Computed values

Compound & Symmetry & Case & lab value & Functional & Remark & Result \\
\hline
trigonal Ga$_5$Al$_3$Te$_3$Se$_5$ & P3m1 & phosphorus dopant on a selenium site (site 5 of 5), 1 in 15 & - & r2SCAN+rVV10 & - & calculated widest gap near the Fermi level 0.403 eV; calculated gap between filled and empty levels 0.000 eV \\
YScO3 & Pnma & Au substituting for Sc, 1 in 8 & YScO3 (phase not stated): band gap 5.8 eV (film, co-sputtered on Ge) & MS1 & - & calculated widest gap near the Fermi level 2.172 eV; calculated gap between filled and empty levels 0.435 eV \\
orthorhombic Zn$_2$HfO$_4$ & Imma & neutral zinc vacancy (4-fold site), 28-atom cell & - & DD-r2SCANH & doubtful: the moment doesn't fit the electron count, so bands are partly filled on this k-mesh & calculated widest gap near the Fermi level 2.503 eV; calculated gap between filled and empty levels 0.000 eV; net spin moment of the cell 1.5 μB; largest spin moment on one atom 0.527 μB \\
keatite (SiO2) & P43212 & B substituting for Si (site 1 of 2), 1 in 12 & undoped SiO2 (phase not stated): band gap 9.0 eV (indirect) & HSEsol & - & calculated widest gap near the Fermi level 5.363 eV; calculated gap between filled and empty levels 1.859 eV; net spin moment of the cell 1 μB; largest spin moment on one atom 0.409 μB \\
monoclinic Mg$_2$Zn$_4$S$_3$Se$_3$ & Pm & neutral zinc self-interstitial, 24-atom cell & - & optB88-vdW & - & calculated widest gap near the Fermi level 0.747 eV; calculated gap between filled and empty levels 0.375 eV \\
H$_2$Cd$_2$O$_3$ & - & neutral oxygen vacancy (6-fold site) in a sheet, 28-atom cell & - & HSE06 hybrid DFT & - & calculated widest gap near the Fermi level 1.023 eV; calculated gap between filled and empty levels 1.023 eV \\
rock-salt InN & Fm$\bar{3}$m & magnesium dopant on an indium site, 6.25% Mg & undoped InN (P63mc): band gap 0.69 eV & SCAN & - & calculated widest gap near the Fermi level 0.410 eV; calculated gap between filled and empty levels 0.000 eV \\
RbAgSe3 & C2/c & S substituting for Se (4-fold site), 1 in 18 & - & HSE06 hybrid DFT & - & calculated widest gap near the Fermi level 1.339 eV; calculated gap between filled and empty levels 1.339 eV \\
rhombohedral Ga$_2$Al$_5$Sb$_7$ & R3m & - & - & DFT (PBEsol) & - & calculated widest gap near the Fermi level 0.612 eV; calculated gap between filled and empty levels 0.612 eV \\
chalcopyrite CdGeAs2 & I-42d & Si substituting for As, 1 in 16 & undoped CdGeAs2 (I-42d): band gap 0.57 eV & HSE06 hybrid DFT & - & calculated widest gap near the Fermi level 0.391 eV; calculated gap between filled and empty levels 0.000 eV \\
monoclinic CsAgAu$_2$Se$_2$ & C2/m & neutral gold antisite on the silver site, 36-atom cell & - & LC-ωPBE & - & calculated widest gap near the Fermi level 6.660 eV; calculated gap between filled and empty levels 6.660 eV \\
trigonal Sn$_5$S$_4$Se$_6$ & P3m1 & - & SnS0.8Se1.2 (alloy, P-3m1): band gap 1.53 eV (300 K, piezoreflectance) & r2SCAN+D3(BJ) & - & calculated widest gap near the Fermi level 0.751 eV; calculated gap between filled and empty levels 0.751 eV \\
WMoSSe3 & P-6m2 & Cr substituting for Mo, 1 in 6 & - & HSE06 hybrid DFT & - & calculated widest gap near the Fermi level 1.059 eV; calculated gap between filled and empty levels 1.059 eV \\
KMgCl3 & P4/mbm & Se substituting for Cl (4-fold site), 1 in 24 & - & DFT (PBEsol) & - & calculated widest gap near the Fermi level 3.027 eV; calculated gap between filled and empty levels 0.307 eV \\
triclinic KAuI$_4$O$_{12}$ & P1 & tin dopant on an iodine site (site 3 of 4), 8.33% Sn & - & r2SCAN meta-GGA & - & calculated widest gap near the Fermi level 1.705 eV; calculated gap between filled and empty levels 0.214 eV \\
Ca2Nb2O7 & Fd-3m & Pt substituting for Nb, 1 in 8 & undoped Ca2Nb2O7 (phase not stated): band gap 4.3 eV (powder) & HSE06 hybrid DFT & - & calculated widest gap near the Fermi level 2.548 eV; calculated gap between filled and empty levels 0.000 eV; net spin moment of the cell 1 μB; largest spin moment on one atom 0.246 μB \\